Calculated properties

According to G₀W₀@r2SCAN, rock-salt lithium chloride (at the r²SCAN equilibrium geometry) has a calculated E_g (direct) of 9.60 eV. In the lab, it shows a band gap of 9.4 eV (NaCl structure). At the HSE level, Tl2BiP2S7 (No. 15) shows an average volume per atom of 27.8 A^3/atom. Experimentally, it has a volume of 25.30 Å³/atom (175 K, diffraction). According to BLYP, RbSn2Br5 (I4/mcm) has a unit cell dimension a of 9.012 Å and a c-axis length of 15.939 Å. In the lab, it shows a = 8.433, c = 14.735 Å (tetragonal, (NH4)Pb2Br5 type, 295 K, neutron powder diffraction). According to revTPSS, rock-salt NaCl (Fm-3m) has a formation energy from the elements of -1.88 eV atom⁻¹. Measurements on it find a formation enthalpy of -411.15 kJ/mol (298.15 K). According to revPBE+D3, under hydrostatic pressure, MnWO4 (P2/c) (remark: D3 may have made this false) has a bulk modulus B of 123 GPa. In experiments on it, the bulk modulus is 131 GPa (single crystal, high-pressure single-crystal diffraction of Macavei and Schulz). According to r2SCAN+D3, holmium orthoferrite (HoFeO3) (remark: 4f levels left out) has a calculated band gap E_g of 1.63 eV. Experiment gives it a band gap of 2.07 eV (orthorhombic GdFeO3-type perovskite, powder, 300 K, UV-Vis-NIR absorption). At the GGA-PBEsol level, skutterudite cobalt triarsenide shows a rigidity modulus μ of the isotropic aggregate of 91.7 GPa, an E (polycrystalline average) of 223 GPa, a Poisson's ratio of a randomly oriented polycrystal of 0.215, a C11 of 272 GPa, a C12 of 58.9 GPa and a C13 of 58.9 GPa. At the BLYP level, rock-salt potassium iodide shows a unit cell dimension a of 7.331 Å. Measurements on it find a = 7.06 Å. At the BLYP level, magnesium ferrite (MgFe2O4) (No. 74) (remark: without LO-TO splitting) shows a highest phonon wavenumber at q = 0 (without LO–TO splitting) of 587 cm-1. According to HSEsol, Ca2AlTaO6 (P21/c) has a calculated band gap E_g of 5.93 eV. At the vdW-DF-cx level, BaLa2In2S7 (No. 55) shows a formation energy from the elements of -1.65 eV atom⁻¹. According to HSEsol, Ba2BiFeS5 (Pnma) has a calculated band gap E_g of 2.14 eV. As measured, it has a band gap of 1.28 eV (orthorhombic Pnma, powder, UV-vis-NIR absorption).